Calculated properties

crystal & symmetry & case & theory & remark & result & expt. \\
\hline
Ga$_2$Al$_3$NP$_4$ & Imm2 & - & r2SCAN & - & hole effective mass (harmonic mean over directions) 0.410 mₑ; mixing enthalpy with respect to Imm2 Ga$_5$NP$_4$ and Imm2 Al$_5$NP$_4$ 24.44 meV/atom & - \\
Cu$_2$ScO$_4$ & I4$_1$/a & neutral V$_{Sc}$ defect, 28-atom cell, from the pure elements & PBEsol & - & formation enthalpy 10.2 eV & - \\
AlZnZr$_2$ & Amm2 & (010) face, 10.1 Å film & LDA & - & N(E) within ~0.2 eV of E$_F$ 1.168 states/eV per atom & - \\
CaPS3 & R-3 & neutral P-on-S antisite, 40-atom cell, from the pure elements & r2SCAN+D3(BJ) & - & formation enthalpy 2.7 eV & - \\
CoSrGe$_2$ & R$\bar{3}$m & - & HSE06 & - & N(E) within ~0.2 eV of E$_F$ 0.266 states/eV per atom; spin polarisation of the electronic states near the Fermi level -10.81 %; maximum local spin moment 1.266 μ_B & - \\
SnGeS$_2$Se$_2$ & P1 & - & r2SCAN+D3(BJ) & doubtful & hole effective mass (harmonic mean over directions) 0.581 mₑ & - \\
BaI$_4$ & P$\bar{1}$ & (100) face, 11.5 Å film & r2SCAN & - & ionisation energy 6.3 eV & - \\
MnInI$_3$ & - & slab model of the (110) surface, about 8 Å thick (on the ordered crystal's own axes), with Cl for the outermost I & LDA & - & net magnetization 1.0 Bohr magnetons per atom & - \\
NbHfN$_2$ & Pbcm & (100) face, 12.2 Å film & r2SCAN+SOC & doubtful: it includes the strain energy of another functional's geometry & surface energy γ 2.6 J m⁻² & - \\
enargite-type Cu$_3$SbS$_4$ & - & Cr$_{Cu}$ defect (site 1 of 2), 1 in 12 & HSE12s & doubtful: the cell isn't fully relaxed & N(E) within ~0.4 eV of E$_F$ 0.190 states/eV per atom & - \\
UGeTe & I4/mmm & - & LDA & - & N(E) within ~0.4 eV of E$_F$ 2.160 states/eV per atom; spin polarisation of the electronic states near the Fermi level 69.85 %; maximum local spin moment 1.576 μ_B & ordered moment = 1.5 μB (for U, 4 K, neutron powder diffraction) \\
Nb$_2$Li$_2$Se$_3$S & P3m1 & (11$\bar{2}$0) face, 8.6 Å film & HISS & - & calculated bandgap 0.5 eV & - \\
GaAlB2N4 & P3m1 & Ge substituting for Ga (site 1 of 2), 12.5% Ge & r2SCAN & - & a-axis lattice constant 2.856 angstrom; c 19.05 angstrom; average distance from the dopant site to its 4 nearest neighbors 1.915 angstrom; relative change in volume per atom 0.328 % & - \\
Si$_6$CSn$_3$Ge$_2$ & C2 & - & SevenNet-0 (machine-learned potential) & - & B$_0$ 69 GPa & - \\
WTa$_2$N$_3$ & P31m & Mo$_{Ta}$ defect, 1 in 12 & PBEsol & doubtful: the cells may differ in a second way, such as a distortion that only some of them made, so their differences needn't come from the stated change & substitution energy 2.0 eV & - \\
ordered Sn$_{0.25}$Si$_{0.75}$O$_2$ & P3 & - & r2SCAN & doubtful & hole effective mass (harmonic mean over directions) 2.406 mₑ & - \\